Calculated properties

When RbGaSe3 [R-3] is calculated with r2SCAN+rVV10, the cell volume per atom is 30.6 Å³/atom.

We ran r2SCAN+rVV10 on RbTe$_2$Se [No. 160] and found that its cell volume per atom is 35.2 Å³/atom.

We ran r²SCAN on Ba$_2$ZrTeO$_6$ [No. 160] and found that its cell volume per atom is 15.6 Å³/atom.

Experimentally, AgInTe2 (I-42d) has a volume of 33.02 Å³/atom (diffraction). We ran HSE06+D3 on AgInTe$_2$ chalcopyrite and found that its cell volume per atom is 32.3 Å³/atom.

When Cs2K2Mg3F10 [I4/mmm] is calculated with r2SCAN+rVV10, the cell volume per atom is 14.7 Å³/atom.

When Ge$_2$Se$_3$S [No. 3] is calculated with r²SCAN, the cell volume per atom is 26.6 Å³/atom.

When Rb$_3$Na(TeO$_3$)$_2$ [No. 147] is calculated with r2SCAN+rVV10, the cell volume per atom is 19.4 Å³/atom.

We ran r²SCAN on GaAlC$_2$H$_6$Te$_2$ [No. 3] and found that its cell volume per atom is 16.7 Å³/atom.

When Ag$_7$ZnMnIn$_7$Te$_{12}$Se$_4$ [No. 1] is calculated with r2SCAN+rVV10, the cell volume per atom is 31.4 Å³/atom.

When BaAl$_2$As$_2$ [No. 194] is calculated with r2SCAN+rVV10, the cell volume per atom is 26.1 Å³/atom.

When Sr$_8$Ti$_7$SiO$_{24}$ [No. 83] is calculated with r²SCAN, the cell volume per atom is 11.7 Å³/atom.

We ran HSE06+D3 on CuAu$_4$Sb$_4$P$_8$F$_{47}$ [No. 1] and found that its cell volume per atom is 15.9 Å³/atom.